Computed values

Task: estimate the DFT-PBE result for Hf2TiN3 (space group P-3m1, trigonal) (+4.5% biaxial strain in the (0001) plane, other dimensions held).
Answer: density of states within about 0.2 eV of the Fermi energy 0.392 states/eV per atom, E(ε) − E(0) 75.43 meV/atom and average of the two in-plane principal stresses (tension taken as positive) 22.41 GPa

Task: estimate the DFT (LDA) result for TiW2NbC4 (space group Pmm2, orthorhombic) (at 10 GPa).
Answer: density of states within about 0.2 eV of the Fermi energy 0.635 states/eV per atom

Experiment gives Y2O3 (Ia-3) a volume of 14.81 Å³/atom (diffraction).
Task: estimate the MACE-MPA-0+D3(BJ) (machine-learned potential) result for Y2O3 (space group P6/mmm, hexagonal) (started as P321).
Answer: average volume per atom 18.8 Å³/atom

Q: What does SCAN give for YSc3AlN5 (space group Cm) (+0.5% biaxial strain in the (010) plane)?
A: The calculated electronic band gap is 0.82 eV.

Task: estimate the DFT-PBE result for tetragonal BaTiO3 (remark: doubtful).
Answer: hole effective mass mh* harmonically averaged over directions 1.237 m_0

Task: estimate the DFT (LDA) result for Mn2AlBi3 (space group P-6m2, hexagonal) (at 9 GPa).
Answer: density of states within about 0.2 eV of the Fermi energy 1.011 states/eV per atom, near-EF spin polarization -57.04 % and largest atomic spin magnetic moment 2.488 μ_B

Task: estimate the DFT-PBEsol result for Mn3NiN (space group Pm-3m, cubic).
Answer: formation enthalpy -0.21 eV per atom

As measured, ZnIn2Te4 (I-4) has a density of 5.83 g/cm³ (defect chalcopyrite) and a = 6.122, c = 12.24 Å (defect chalcopyrite, 298 K).
Task: estimate the DFT (LDA) result for defect chalcopyrite ZnIn2Te4.
Answer: density 6.111 g/cm³, mean NN distance 2.656 angstrom, unit-cell edge length a 6.011 angstrom, unit-cell edge length c 12.11 angstrom and mean bond length between the Zn site and its 4 nearest neighbours 2.609 angstrom